First-principles data

ScRh3Ge2 in Imma was studied in LDA, where its formation energy equals -0.73 eV/atom.
triclinic GdHfW3(N2)(N3)23 in P1, #1 was studied in HSE06, where its calculated least direct gap equals 1.59 eV.
The (001) surface of Mo2N in I41/amd was studied in r2SCAN, where its adsorption energy of F by r2SCAN equals -1.49 eV.
Within HSE06, orthorhombic Zn2PtO4 in Imma, #74 is found to have a calculated band gap of 2.34 eV.
orthorhombic LaY3Hf2Ta2N10 in Amm2, #38 was studied in r2SCAN, where its net magnetic moment equals 0.00 μB/atom.
Within band alignment in G0W0 (on r²SCAN's bands), a (01-12)-oriented trigonal TmMgScCS2 surface in P3m1, #156 (against: TiO2) (remark: 4f levels left out) is found to have a barrier for holes from rutile TiO2 by G0W0 of -3.28 eV and a limiting barrier from rutile TiO2 by G0W0 of -3.28 eV.
corundum-type indium sesquioxide was studied in HSE06, where its calculated least direct gap equals 2.73 eV and its calculated band gap with spin-orbit coupling equals 2.73 eV. Experimentally, it has an optical gap of 3.7 eV (corundum (α)). Experimentally, In2O3 (Ia-3) has a band gap of 2.7 eV.
Within PBEsol, orthorhombic NbPS in Immm, #71 (compare: mixture) is found to have a volume in PBEsol of 15.78 Å³ per atom and a formation energy in PBEsol of -0.949 eV per atom. In the lab, NbPS (Immm) shows a volume of 16.08 Å³/atom (diffraction).
Within r²SCAN+rVV10, wurtzite HgS in P63mc is found to have a density of 7.54 g/cm³, an energy above competing phases of 44 meV/atom and a cohesive energy of 2.11 eV/atom. As measured, HgS (phase not stated) has a density of 8.124 g/cm³ (specific gravity relative to water) and a cohesive energy of 2.04 eV per atom (298 K).
Lu5Cu4Zr10N20 in Cm was studied in r2SCAN, where its volume equals 12.8 Å³/atom.
Within r2SCAN, a (10-11)-oriented trigonal IrGe4 surface in P3121, #152 (slab: large) is found to have an adsorption energy of H by r2SCAN of -0.47 eV, an adsorption energy of OOH by r2SCAN of 2.84 eV and an adsorption energy of H less that of OOH by r2SCAN of -3.31 eV.
Within r2SCAN, a (110)-oriented orthorhombic Be2PCl surface in Pna21, #33 is found to have a surface energy of 0.47 J/m2.